Simulation summary

[PBE] ordered AlSb0.25As0.75 [P-43m], at the lattice parameters of Ga4SbAs3: average nearest-neighbor distance = 2.530 angstrom, avg. NN distance at the Al site (4 neighbors) = 2.545 angstrom
[PBE] bismuth scandate (BiScO3) [R3c]: density = 7.103 g cm⁻³, average nearest-neighbor distance = 2.120 angstrom, a = 5.783 angstrom, length of lattice vector c = 14.62 angstrom, avg. NN distance at the Sc site (6 neighbors) = 2.146 angstrom
[PBE] AlGaO3 [Cm] (remark: doubtful): hole effective mass (harmonic mean over directions) = 3.072 m₀
[r2SCAN] B2 PtAl, (001) plane strained biaxially by -1.5%: theoretical E_gap = 0.00 eV; vs experiment: unstrained PtAl (cubic chiral B20 (FeSi type), P213): band gap 0 eV (metallic, no gap)
[PBEsol] tin (Sn) [P63/mmc] (remark: doubtful): electronic density of states near the Fermi level (within about 0.2 eV) = 0.064 states/eV per atom
[PBE] low cristobalite (silica), (001) plane strained biaxially by +0.75%: theoretical E_gap = 6.03 eV; vs experiment: unstrained SiO2 (amorphous, fused silica): band gap 8.9 eV
[MACE-MPA-0 (machine-learned potential)] SrMnCoAs2 [I-4m2], (001) plane strained biaxially by -1.6%: ΔE vs. the undeformed cell = 2.270 meV atom⁻¹, mean in-plane normal stress in the tension-positive convention = -1.079 GPa
[SCAN] ordered PtPdGe0.5Sn0.5 [Pmmm]: electronic density of states near the Fermi level (within about 0.2 eV) = 0.267 states/eV per atom
[SevenNet-l3i5 (machine-learned potential)] ordered Rb0.5K0.5NbO3 [P4/mmm]: frequency of the lowest Γ-point optical mode (negative values denote imaginary frequencies) = -240.9 cm^-1
[HSE06] Ba2SbVO6 [Amm2], at the lattice parameters of Pb2SbVO6: theoretical E_gap = 3.04 eV
[LDA] RbAu4In6 [P-6m2]: electronic density of states near the Fermi level (within about 0.4 eV) = 0.338 states/eV per atom
[PET-MAD-S 1.6 (machine-learned potential)] InGaPAs [R3m], +1.2% biaxial strain in the (0001) plane (remark: without LO-TO splitting): highest phonon wavenumber at q = 0 (without LO–TO splitting) = 319 cm^-1
[PBE] ordered Sn0.5Ge1.5SiN4 [Pm] (remark: doubtful): heat of formation = -0.22 eV atom⁻¹
[PBEsol] VCrCl6, ultrathin sheet, uniaxially strained in-plane by +1%, normal to a shortest lattice vector, remaining dimensions unchanged: net magnetization = 0.62 μ_B/atom
[r2SCAN] SnSi6C7 [R3m], (0001) plane strained biaxially by +1%: theoretical min. direct gap = 2.762 eV
[PET-MAD-S 1.6 (machine-learned potential)] B2 MgSc, -1% [110] uniaxial strain (remark: without LO-TO splitting): highest phonon wavenumber at q = 0 (without LO–TO splitting) = 279 cm^-1